Simulation summary

DFT-HSE06 gives BaZn2AlGe in Fmm2 a density of states within about 0.4 eV of the Fermi level of 0.251 states/eV per atom. DFT-r2SCAN gives MgB2C2 in Pnnm a lowest optical phonon at the zone centre (negative if imaginary) of 152.8 cm⁻¹, a mean lattice thermal conductivity at 300 K of 47.87 W/(m K) and a mean lattice thermal conductivity at 300 K with a single isotope of each element of 54.83 W/(m K). QSGW predicts that MgO2Zn in P-4m2 (1.5 GPa) has a calculated smallest direct gap of 5.606 eV. Measurements on MgO2Zn (alloy, P63mc) find a band gap of 4.5 eV (film). HSE06+D3(BJ) predicts that As4Se3SCl4 in Cm has a hole mass (harmonic mean over directions) of 1.480 m_e, a highest zone-centre vibration of the computed cell of 358.8 cm⁻¹ and an energy of mixing from AsSCl and AsSeCl in the P21/m structure of -1.776 meV/atom. DFT-HSE06 predicts that Cd2O8Zr3 in C2/m has a bulk modulus of 124 GPa. DFT-PBEsol gives RbTe2Y in R3m a formation energy of -1.39 eV per atom. DFT-r2SCAN predicts that AlAu2Cd in Cm has a density of states within about 0.2 eV of the Fermi level of 0.239 states/eV per atom, a mean Fermi velocity of 10.95 10⁵ m/s, a Drude plasma energy (mean over directions) of 7.118 eV and a resistivity times mean free path, ρλ (mean over directions) of 12.34 10⁻¹⁶ Ω m². rVV10 gives Ba2Br6Ca in R-3m (remark: doubtful) a hole mass (harmonic mean over directions) of 1.684 m_e. evGW@r²SCAN gives Zn4SeTe3 in P3m1 a calculated smallest direct gap of 2.017 eV. PET-OMat-S (machine-learned potential) predicts that CHfSiSn in R3m (remark: without LO-TO splitting) has a highest zone-center phonon frequency of 841 cm⁻¹. DFT-HSE06 gives Ga2TaTi4V in I4/mmm (remark: doubtful; without LO-TO splitting) a highest zone-center phonon frequency of 283 cm⁻¹. r²SCAN+SOC predicts that Hf4Si2CN in P-3m1 has a formation energy of -1.02 eV per atom. rSCAN predicts that GeSi3 in Pmm2 has a volume of 20.7 Å³ per atom. PET-OMAD-S (machine-learned potential) gives dititanium carbide in Pbcn a volume of 12.7 Å³ per atom. DFT-r2SCAN predicts that CoCrNb in Imma (6 GPa) has a lowest optical phonon at the zone centre (negative if imaginary) of 122.7 cm⁻¹. PBEsol+D3(BJ) gives Br3Cs5FH in Cm a volume of 36.0 Å³ per atom. vdW-DF2 predicts that ZnGa3Si4 in Imm2 (on the lattice of ZnGa3Al4) has a density of states within about 0.2 eV of the Fermi level of 0.377 states/eV per atom. DFT-PBEsol gives HfNiSi in I4/mmm an elastic constant C33 of 351.0 GPa, an elastic constant C44 of 108.4 GPa, a Drude plasma energy (mean over directions) of 4.162 eV, a Drude plasma energy (in the basal plane) of 3.344 eV, a Drude plasma energy (along c) of 5.441 eV and a resistivity times mean free path, ρλ (mean over directions) of 11.08 10⁻¹⁶ Ω m². DFT-PBEsol gives CdInLa2 in P4/mmm a formation energy of -0.41 eV per atom. r²SCAN+rVV10 gives Mn2O6Zr in P-31m (2.5 GPa) (remark: not the ground state) a net magnetic moment of 0.67 μB per atom. PBEsol+DMFT predicts that AuV in P4/nmm has a largest lasting moment of a d shell in the paramagnet of 0.775 μB, a largest instantaneous moment of a d shell of 2.073 μB and a mass enhancement of the quasiparticles of 1.772. DFT-r2SCAN predicts that zinc-blende cadmium(II) sulfide (+3% [110]/[001] shear strain) (remark: without LO-TO splitting) has a highest zone-center phonon frequency of 230 cm⁻¹. In the lab, CdS (F-43m) shows a highest zone-centre phonon of 246 cm⁻¹ (film, 4.1 nm, 100 K, in situ resonant Raman). PET-OMat-S (machine-learned potential) predicts that V9Ti2Re in Cmmm (+1% biaxial strain in the (010) plane) has a volume of 14.2 Å³ per atom. PBE0 gives CdCu2SSe3Si in Cm a volume of 21.8 Å³ per atom.